Calculated properties

intermetallic HfRhAu2 [#123] by BEEF-vdW → elastic Debye temperature 210.1 K
WC-type MoP by r²SCAN → elastic Debye temperature 607.3 K [experiment: Debye temperature 573 K (hexagonal WC-type, single crystal, calorimetric, specific heat)]
intermetallic Hf2RuRh [#123] by GGA-PBEsol → elastic Debye temperature 279.1 K
intermetallic La2Ni2Al [#71] by GGA-PBEsol → elastic Debye temperature 231.5 K